First-principles data

## HfWSi4 [Amm2], on the lattice of TiWSi4
DFT (PBEsol) results
mean density of states in a window of roughly ±0.2 eV centred on EF: 0.419 states/eV per atom

## MnCo [Pm-3m], -1.5% biaxial strain in the (111) plane
DFT-LDA results
V/N: 10.6 Å³/atom

## La2MoSbSe2 [P-4m2]
DFT (PBE) results
formation energy from the elements: -0.93 eV/atom

## Au2In3 [C2/m, #12], at 0.5 GPa
DFT (PBEsol) results
V/N: 22.7 Å³/atom

## Ga2Al2SnO8 [C2/m]
r²SCAN+D3(BJ) results
formation energy from the elements: -2.51 eV/atom

## Nb3AsP2 [C2, #5]
LAK results
remark: doubtful: it includes the strain energy of another functional's geometry
formation energy from the elements: -0.88 eV/atom

## Pb2SiC [P-6m2, #187]
rev-vdW-DF2 results
V/N: 27.4 Å³/atom

## RbAg3O2 [P-3m1, #164], at the lattice parameters of CsAg3O2
HSE06@PBE results
calculated Eg: 2.40 eV

## GaAlN2 [P3m1, #156]
GLLB-SC results
electron band mass: 0.25 m_e

## HfNbCN [R3m, #160], (0001)-plane biaxial strain: +4.5%, cell clamped out of plane
DFT (PBEsol) results
average distance from each atom to its closest neighbor: 2.293 Å
distance from carbon to the closest atom in its first coordination shell: 2.271 Å
distance from carbon to the furthest atom in its first coordination sphere: 2.306 Å

## Li2MgMnPd4 [R-3m, #166], -3.6% isotropic strain within the (0001) plane
SCAN results
magnetic moment: 0.57 μB per atom

## NbZrTi2O8 [I-4m2]
DFT (PBEsol) results
crystal density: 4.750 g/cm³
average distance from each atom to its closest neighbor: 1.851 Å
a: 6.712 Å
unit-cell parameter c: 6.330 Å
Nb-site bond length averaged over the 8 nearest neighbours: 2.164 Å

## Na2MgZnAs2 [P-4m2, #115], -1% isotropic strain within the (001) plane
DFT (PBEsol) results
frequency of the lowest Γ-point optical mode (negative values denote imaginary frequencies): 100.1 cm^-1

## HfSi2N4 [Cc]
PBE0@PBE results
calculated Eg: 3.81 eV

## Y2InAlN4 [P2/m, #10]
DFT (PBEsol) results
frequency of the lowest Γ-point optical mode (negative values denote imaginary frequencies): 34.94 cm^-1
mean clamped-ion dielectric constant: 8.338
long-wavelength index of refraction (isotropic average): 2.888

## hexagonal WO3 [P6/mmm], -1% uniaxial strain along [11-20]
HSE06@PBE results
calculated smallest valence-to-conduction band gap at the same k-point: 2.913 eV
expt.: unstrained WO3 (P21/c): smallest direct gap = 3.5 eV (direct optical gap, photoelectrochemical)

## HfZrCN [R3m, #160]
DFT-LDA results
mean density of states in a window of roughly ±0.2 eV centred on EF: 0.242 states/eV per atom
average Fermi velocity: 8.506 10⁵ m/s

## orthorhombic InS
DFT (PBEsol) results
a: 4.385 Å
unit-cell edge length b: 10.68 Å
unit-cell parameter c: 3.950 Å
crystal density: 5.277 g/cm³
average distance from each atom to its closest neighbor: 2.516 Å
expt.: a = 4.443, b = 10.642, c = 3.94 Å (diffraction, on the paper's own axes), density = 5.18 g/cm³

## rutile-type ZrO2, -2.4% isotropic strain within the (100) plane
PET-OMat-S+D3(BJ) (machine-learned potential) results
strain energy Es: 13.29 meV per atom
average in-plane normal stress (+ tensile, − compressive): -6.898 GPa

## Al [Fm-3m], at 1.5 GPa
AM05 results
mean density of states in a window of roughly ±0.2 eV centred on EF: 0.373 states/eV per atom
average Fermi velocity: 14.74 10⁵ m/s

## MgFeO2 [R-3m, #166]
DFT-LDA results
D(EF): 0.450 states/eV per atom
average Fermi velocity: 2.466 10⁵ m/s
DOS spin polarization near EF: -100 %
largest local magnetic moment (spin contribution): 3.510 Bohr magnetons

## TiMo3N2 [Imm2, #44]
DFT (r2SCAN) results
a: 4.239 Å
unit-cell edge length b: 4.261 Å
unit-cell parameter c: 7.924 Å
crystal density: 8.441 g/cm³
average distance from each atom to its closest neighbor: 2.092 Å

## 6H-SiC [P63mc], +1% uniaxial strain along [11-20]
GFN1-xTB (tight binding) results
hole effective mass (harmonic mean over directions): 0.897 m_e
strain energy Es: 1.225 meV per atom
uniaxial stress (tension positive): 3.467 GPa
expt.: SiC (6H, P63mc): hole mass = 1 m_e (p-type, Hall measurements)

## Ga2TeSe [R3m, #160]
revPBE+D3(BJ) results
V/N: 27.5 Å³/atom

## Bi2TaSbO8 [Pmmm, #47]
DFT (PBEsol) results
remark: doubtful: it includes the strain energy of another functional's geometry
ΔE relative to the Immm configuration: -17.87 meV per atom

## MgCd2S3 [Imm2, #44]
PBEsol+D3(BJ) results
hole effective mass (harmonic mean over directions): 0.435 m_e

## rocksalt CsI, +1.5% isotropic strain within the (001) plane
LAK results
strain energy Es: 2.332 meV per atom
average in-plane normal stress (+ tensile, − compressive): 0.442 GPa

## L12 Ni3Fe [Pm-3m, #221], uniaxially strained by +1% along [001], zero transverse strain
DFT-LDA results
remark: doubtful
mean density of states in a window of roughly ±0.2 eV centred on EF: 0.829 states/eV per atom

## TlPbCl2Br [Pmma, #51], at 1.5 GPa
HSE06@PBE results
calculated smallest valence-to-conduction band gap at the same k-point: 2.507 eV

## tetragonal PbTiO3 [P4mm, #99], (001)-plane biaxial strain: +1.6%, cell clamped out of plane
DFT (PBEsol) results
frequency of the lowest Γ-point optical mode (negative values denote imaginary frequencies): 81.68 cm^-1
mean clamped-ion dielectric constant: 7.045
long-wavelength index of refraction (isotropic average): 2.654
birefringence Δn (ne − no): -0.102
expt.: unstrained PbTiO3 (P4mm): electronic permittivity = 6.25; unstrained PbTiO3 (tetragonal, P4mm): refractive index = 2.75 (at 589 nm)

## MoCrO3F2 [P21/m, #11]
PBE+U results
formation energy from the elements: -2.38 eV/atom

## KMgBi [P4/nmm, #129]
DFT (r2SCAN) results
V/N: 33.8 Å³/atom